First-principles data

## zinc-blende BP (F-43m), at 4 GPa
PBE results
electron effective mass: 0.31 mₑ
lab value: BP (zincblende, F-43m) at ambient pressure: electron mass 0.67 m_e (300 K)

## Al₂InBN₄ (P4̄2m), -1% axial strain in the [001] direction
PBEsol results
electron effective mass: 0.27 mₑ

## rutile SnO₂ (P4₂/mnm)
PBE+rVV10L results
electron effective mass: 0.18 mₑ
lab value: electron mass 0.3 m_e (density-of-states)

## 3C-SiC (F-43m), -1.2% biaxial strain in the (001) plane
PBEsol results
electron effective mass: 0.29 mₑ
lab value: unstrained SiC (3C, F-43m): electron mass 0.32 m_e (conductivity)

## gamma-Mg₂GeO₄, (001) plane strained biaxially by +1.5%
AM05 results
electron effective mass: 0.31 mₑ

## 2H-ZnS, external pressure of 7.5 GPa
PBE+D3 results
electron effective mass: 0.19 mₑ
lab value: ZnS (P63mc) at ambient pressure: electron mass 0.28 m_e (experimental value quoted from Madelung's 1992 compilation)

## CaCN₂ (R3̄m)
r2SCAN results
electron effective mass: 0.60 mₑ

## ceria (CeO₂), (001) plane strained biaxially by +0.75%
r2SCAN results
remark: doubtful
electron effective mass: 3.35 mₑ

## HfSiC₂ (R3m), +2% axial strain in the [0001] direction
PBEsol results
remark: doubtful
electron effective mass: 0.63 mₑ

## antiperovskite AuK₃O, (001) plane strained biaxially by -0.5%
mBJ results
remark: doubtful
electron effective mass: 0.52 mₑ

## wurtzite AlN (P6₃mc), (0001) plane strained biaxially by +1.5%
PBE results
electron effective mass: 0.29 mₑ

## InAlP2 (P-4m2)
LDA results
electron effective mass: 0.34 mₑ